[DFT-PBE] ordered In₀.₇₅Ga₀.₂₅Te, isolated sheet: conduction band minimum below the vacuum level = 4.2 eV
[PET-OMat-S (machine-learned potential)] Co-Ni-Cu compound CoNi₂Cu₃ [No. 8]: V/N = 11 Å3/atom
[DFT-PBE] gallium nitride GaN [No. 187], at 10 GPa: mean density of states in a window of roughly ±0.2 eV centred on E_F = 0.234 states/eV per atom, Fermi-surface average of v_F = 4.876 10⁵ m/s
[DFT-r2SCAN] NbZrGe₂Si₈ [No. 38]: V/N = 17 Å3/atom
[DFT-PBEsol] GeBi₂SeTe₃, isolated sheet: average nearest-neighbor distance ⟨d_NN⟩ = 2.966 angstrom, out-of-plane distance between the outermost atoms = 10.83 angstrom, unit-cell parameter a = 4.203 angstrom, mean distance d_avg of the 6 nearest atoms from the Bi site = 3.045 angstrom
[DFT-PBEsol] orthorhombic tridymite (SiO₂) [No. 20] (remark: without LO-TO splitting): maximum zone-center phonon frequency (no LO-TO splitting) = 1240 1/cm [experiment: SiO2 (P42/mnm): highest zone-centre phonon 966.2 cm⁻¹ (Raman)]
[DFT-PBE] PdCoOS [No. 160], +2.4% uniaxial strain along [0001]: V/N = 13 Å3/atom
[HSE06@PBE] 6H-ZnS [P63mc], +0.8% biaxial strain in the (0001) plane: calculated E_g = 3.3 eV [experiment: unstrained ZnS (6H, P63mc): band gap 3.84 eV]
[DFT-PBE] Li-Ti-Ag compound LiTiAg₂ [No. 225]: mean density of states in a window of roughly ±0.2 eV centred on E_F = 0.990 states/eV per atom, Fermi-surface average of v_F = 2.967 10⁵ m/s
[PBE+D3] calcium magnesium antimonide CaMg₂Sb₂ [No. 164], +1.2% uniaxial strain along [1-100] (remark: doubtful: the cell isn't fully relaxed): calculated min. direct gap = 1.252 eV
[DFT (LDA)] NaSbTe2 [R-3m], +1.2% uniaxial strain along [0001]: harmonic mean of the directional hole effective masses = 0.473 m₀, energy relative to the unstrained structure = 0.384 meV atom⁻¹, axial stress under uniaxial loading (tensile positive) = 0.392 GPa
[DFT-PBE] Pb₃GeSSe₂Te, isolated sheet, +0.75% uniaxial strain along a shortest lattice vector: in-plane strain perpendicular to the loading direction = -0.505 %